Compound; System; Functional; Harmonic average of the effective mass of holes over crystal directions [mₑ]; Largest atomic spin magnetic moment [Bohr magnetons]; experiment
manganese metagermanate ilmenite; pressurized to 15 GPa; DFT (r2SCAN); 2.600; 4.474; MnGeO3 (R-3): ordered moment = 4.6 μB (for Mn, at 4.2 K, by neutron diffraction, on a powder)